Computed values

With rev-vdW-DF2, we obtain for Be4Si2O7(OH)2 in Cmc21 an elastic tensor component C33 of 225 GPa, an elastic tensor component C44 of 91.0 GPa and an elastic tensor component C66 of 60.8 GPa.

Experiment gives Mo (Im-3m) a C44 of 109 GPa (bcc, single crystal, 300 K). With LAK, we obtain for bcc Mo an elastic tensor component C33 of 459 GPa, an elastic tensor component C44 of 98.2 GPa and an elastic tensor component C66 of 98.2 GPa.

Calculations on β-LiGaO2 with rVV10 yield an elastic tensor component C33 of 158 GPa, an elastic tensor component C44 of 47.3 GPa and an elastic tensor component C66 of 49.1 GPa.

When MgAg (Pm-3m) is measured, the C44 is 47.5 GPa (at 300 K, by ultrasonic pulse-echo, on a single crystal). Calculations on CsCl-type MgAg with BLYP yield an elastic tensor component C33 of 72.3 GPa, an elastic tensor component C44 of 37.4 GPa and an elastic tensor component C66 of 37.4 GPa.